Simulation summary

## Cu3Sn in Pm-3m, (111) surface, 4.4 Å film
LDA results
calculated E_gap: 0.00 eV
experimental value: bulk Cu3Sn (Cmcm): band gap = 0 eV (metallic, no gap)